{"formula": "CdZnSSe", "sg": "Pmn21", "case": "As substituting for Se, 1 in 8", "xc": "hybrid DFT (HSE06)", "computed largest energy gap near the Fermi level [eV]": 1.893, "computed E_LUMO − E_HOMO [eV]": 0.000, "experiment": "Cd0.5Zn0.5S0.5Se0.5 (wurtzite, P63mc): band gap = 2.43 eV (film, 300 K, optical transmission)"}
{"formula": "Mg2Sc3GaO8", "sg": "Cm", "xc": "DFT (r2SCAN)", "computed largest energy gap near the Fermi level [eV]": 4.168, "computed E_LUMO − E_HOMO [eV]": 4.168}
{"formula": "IrBiS", "sg": "Pca21", "case": "substitutional Pb on the Bi site (Pb_Bi), substituted fraction x = 1/8", "xc": "hybrid DFT (HSE06)", "computed largest energy gap near the Fermi level [eV]": 0.941, "computed E_LUMO − E_HOMO [eV]": 0.000}
{"formula": "ThPbI6", "sg": "P-31c", "xc": "r2SCAN+rVV10", "computed largest energy gap near the Fermi level [eV]": 2.737, "computed E_LUMO − E_HOMO [eV]": 2.737}
{"formula": "Ba6Ni5O15", "sg": "R32", "xc": "hybrid DFT (HSE06)", "computed largest energy gap near the Fermi level [eV]": 2.418, "computed E_LUMO − E_HOMO [eV]": 2.418, "largest on-site spin moment [μ_B]": 1.700}
{"formula": "fergusonite yttrium niobate", "case": "substitutional Ge on the O site (Ge_O) (4-fold site), substituted fraction x = 1/16", "xc": "hybrid DFT (HSE06)", "computed largest energy gap near the Fermi level [eV]": 2.348, "computed E_LUMO − E_HOMO [eV]": 1.346, "experiment": "undoped YNbO4 (monoclinic fergusonite, C2/c): band gap = 4.56 eV (powder, 300 K, diffuse reflectance)"}
{"formula": "Ta2VO6", "sg": "P42/mnm", "xc": "hybrid DFT (HSE06)", "remark": "not the ground state", "computed largest energy gap near the Fermi level [eV]": 1.266, "computed E_LUMO − E_HOMO [eV]": 1.266, "largest on-site spin moment [μ_B]": 2.550}
{"formula": "SrV3O7", "sg": "Pmmn", "case": "substitutional Sn on the vanadium site (Sn_V) (10-fold site), substituted fraction x = 1/12", "xc": "DD-r2SCANH", "computed largest energy gap near the Fermi level [eV]": 4.411, "computed E_LUMO − E_HOMO [eV]": 4.411, "total spin magnetic moment of the cell [μ_B]": 11, "largest on-site spin moment [μ_B]": 1.046}
{"formula": "In6Al2P5As3", "sg": "P1", "xc": "r2SCAN+D4", "computed largest energy gap near the Fermi level [eV]": 1.121, "computed E_LUMO − E_HOMO [eV]": 1.121}
{"formula": "Mg2SeI2", "case": "neutral missing Se atom (v_Se) in a sheet, simulation box of 35 atoms", "xc": "TASK", "computed largest energy gap near the Fermi level [eV]": 2.384, "computed E_LUMO − E_HOMO [eV]": 2.384}
{"formula": "MgBeCd2Te4", "sg": "Cm", "case": "neutral missing Cd atom (v_Cd) (site 2 of 2), simulation box of 48 atoms", "xc": "DFT (LDA)", "computed largest energy gap near the Fermi level [eV]": 1.141, "computed E_LUMO − E_HOMO [eV]": 0.000}
{"formula": "In2Si2O7", "sg": "Fd-3m", "case": "Cr substituting for Si, 1 in 8", "xc": "r2SCAN+rVV10", "computed largest energy gap near the Fermi level [eV]": 1.215, "computed E_LUMO − E_HOMO [eV]": 0.541}